First-principles data

- Ni$_3$Zn$_2$Sn$_2$ (space group C2/m): DFT-LDA formation energy -0.10 eV/atom
- thallium metal (Tl) (space group P6$_3$/mmc), substitutional Sn atom, 1 in 36: PBE+D3(BJ) (remark: doubtful: it includes the strain energy of another functional's geometry) substitution energy 0.00 eV
- ordered In$_{0.5}$Ga$_{0.5}$N (space group R3m), neutral In vacancy, 28-atom cell, from the pure elements: DFT (PBE) formation energy 5.63 eV
- GeBi$_4$Te$_7$ (space group P$\bar{3}$m1), neutral Te vacancy (site 4 of 4), 36-atom cell: PBE0@PBE calculated largest eigenvalue gap in the neighborhood of the Fermi level 1.208 eV, calculated energy gap between occupied and unoccupied states 1.208 eV; vs observed: undoped GeBi4Te7 (P-3m1): band gap 0.22 eV (0 K, intrinsic conductivity against temperature)
- Pd$_3$Ga$_7$ (space group Im$\bar{3}$m), neutral Ga on the Pd site, 40-atom cell: DFT-LDA density of states within about 0.4 eV of the Fermi energy 0.220 states/eV per atom
- In2Te5 (space group I4/m): PET-OMat-S (machine-learned potential) formation energy -0.24 eV/atom; vs observed: In2Te5 (phase not stated): formation enthalpy -175.3 kJ/mol (298.15 K)
- TaMoS$_4$ (space group P$\bar{6}$m2), substitutional Sb on the Mo site, 1 in 4: PBE+D3(BJ) a-axis lattice constant 3.305 Å, c 11.90 Å, average distance from the dopant site to its 6 nearest neighbors 2.564 Å, ΔV$_{atom}$/V$_{atom}$ 4.020 %
- Ca$_3$SnSe$_4$ (space group Pmmm): r2SCAN meta-GGA calculated largest eigenvalue gap in the neighborhood of the Fermi level 1.365 eV, calculated energy gap between occupied and unoccupied states 1.365 eV
- yttrium hafnate (Y$_2$Hf$_2$O$_7$) (space group C2/m), neutral O vacancy (2-fold site), 33-atom cell, from the pure elements: DFT (PBEsol) (remark: doubtful) formation energy 6.42 eV
- titanium(II) oxide (TiO), (11$\bar{2}$0) surface slab, about 8 Å thick, with Sn for the outermost Ti: MS2 work function φ 3.85 eV
- ordered W$_{0.5}$Mo$_{0.5}$S$_{0.5}$Te$_{1.5}$ (space group P3m1), substitutional P on the S site, 1 in 4: MACE-MPA-0 (machine-learned potential) (remark: doubtful: it includes the strain energy of another functional's geometry) substitution energy 1.05 eV
- BiSb, (11-20) film, about 9 Å thick, with Sn for the outermost Sb: DFT (PBE) work function φ 4.27 eV
- ordered NaSbSe$_{1.75}$S$_{0.25}$ (space group R3m): HSE06 hybrid DFT calculated bandgap 1.19 eV
- In3AlAs4 (space group Cm), (010) surface, 8.4 Å film: revTPSS E$_{vac}$ − E$_{VBM}$ 5.06 eV
- sulphur (S) (space group P3$_2$21): revPBE+D3(BJ) G$_{Hill}$ 14.08 GPa, Hill-averaged Young's modulus 35.01 GPa, Poisson's ratio ν$_H$ in the Hill approximation 0.244; vs observed: S (Fddd): Young's modulus 19.5 GPa; S (amorphous, glassy): Poisson's ratio 0.379 (273 K); S (orthorhombic, Fddd): shear modulus 5.3 GPa (single crystal, 298 K, isotropic aggregate value)
- tellurite (tellurium(IV) oxide), 2D sheet, 1 layer: PBEsol+D3(BJ) calculated bandgap 2.48 eV; vs observed: TeO2 (Pbca): band gap 3.7 eV (nanostructure, 2 layers)